Simulation summary

N2S3Cl2 (space group P21), sheet, 1 layer by r2SCAN+D3(BJ) → computed lowest direct band-gap energy E_dir 2.097 eV
LiCl₂(100) slab (space group P-1, #2), film thickness 14.0 Å by HISS → computed lowest direct band-gap energy E_dir 5.114 eV
NaO₂Br(010) slab (space group P2₁/c, #14), film thickness 11.3 Å by r2SCAN meta-GGA → computed lowest direct band-gap energy E_dir 2.403 eV
BiF3 (space group Cmcm) by HSE06 hybrid DFT → computed lowest direct band-gap energy E_dir 6.447 eV
Pd2TeSe6 (space group P-31m), (11-20) surface, 10.1 Å film by HSE12s → computed lowest direct band-gap energy E_dir 1.092 eV
SrZnO₂(100) slab (space group Pna2₁, #33), film thickness 9.4 Å by HISS → computed lowest direct band-gap energy E_dir 3.911 eV [experimental value: SrZnO2 (Pnma): band gap 3.95 eV (nanostructure, optical absorption edge)]
BaPb2C2O6F2 (space group R-3m), sheet, 2 layers by BEEF-vdW → computed lowest direct band-gap energy E_dir 3.583 eV
CdAlSbSe(11-20) slab (space group R3m, #160), film thickness 19.5 Å by HSE12s → computed lowest direct band-gap energy E_dir 1.603 eV
RbSbTe₂(11-20) slab (space group R3m, #160), film thickness 8.9 Å by HSE06 hybrid DFT → computed lowest direct band-gap energy E_dir 1.885 eV
BaInTaO₅ (space group C2/c, #15) by r2SCAN meta-GGA → computed lowest direct band-gap energy E_dir 3.239 eV
RbLiPdF6 (space group P312), (11-20) surface, 10.5 Å film by WC (remark: doubtful: the gap is so narrow that the bands may be crossed or inverted) → computed lowest direct band-gap energy E_dir 0.068 eV
InSbO3 (space group R-3), sheet, 3 layers by r2SCAN+D3(BJ) → computed lowest direct band-gap energy E_dir 3.541 eV
RhGeTe (space group Pbca), (001) surface, 11.5 Å film by HSE06 hybrid DFT → computed lowest direct band-gap energy E_dir 0.924 eV
Ca₂CdI₆ (space group C2/m, #12), ultrathin sheet, 3-layer-thick film by LDA (VWN) → computed lowest direct band-gap energy E_dir 2.465 eV
cubic BaF₂(110) slab (space group Fm-3m, #225), film thickness 8.7 Å by r2SCAN meta-GGA → computed lowest direct band-gap energy E_dir 6.423 eV [experimental value: bulk BaF2 (Fm-3m): smallest direct gap 11.0 eV (far-UV reflectance)]
CaTiF6 (space group Fm-3m), (001) surface, 4.1 Å film by HISS → computed lowest direct band-gap energy E_dir 7.951 eV
SrCaSi(110) slab (space group F-43m, #216), film thickness 10.4 Å by GW (G0W0 from r2SCAN) → computed lowest direct band-gap energy E_dir 1.314 eV
NaCl-type KBr(001) slab, film thickness 9.8 Å by HSE06 hybrid DFT → computed lowest direct band-gap energy E_dir 5.482 eV [experimental value: bulk KBr (rock salt, Fm-3m): band gap 7.4 eV (mostly low-temperature values)]
InGaAlAs₃(11-20) slab (space group P3m1, #156), film thickness 6.2 Å by HSE06 hybrid DFT → computed lowest direct band-gap energy E_dir 1.258 eV
CuGe₂P₃ (space group Cc, #9) by HSEsol → computed lowest direct band-gap energy E_dir 1.050 eV [experimental value: CuGe2P3 (E1, F-43m): optical gap 0.9 eV (powder, 300 K, diffuse reflection)]
Sr₄BiBr₅(010) slab (space group C2/m, #12), film thickness 9.2 Å by HISS+SOC → computed lowest direct band-gap energy E_dir 1.227 eV
tetragonal perovskite CsSrCl₃(100) slab, film thickness 3.9 Å by BLYP → computed lowest direct band-gap energy E_dir 4.317 eV
BaS3 (space group Aea2), (100) surface, 6.8 Å film by HISS → computed lowest direct band-gap energy E_dir 2.750 eV [experimental value: BaS3 (P-421m): optical gap 2.6 eV (give or take 0.1, at room temperature, from a Tauc plot of transmittance, on a polycrystalline film)]
KNOF₂(100) slab (space group Pnma, #62), film thickness 13.8 Å by DFT (PBEsol) → computed lowest direct band-gap energy E_dir 3.298 eV